Task: estimate the rev-vdW-DF2 result for matlockite-type bismuth oxide iodide.
Answer: V/N 24.8 A^3/atom
As measured, it has a volume of 24.34 Å³/atom (295 K, diffraction).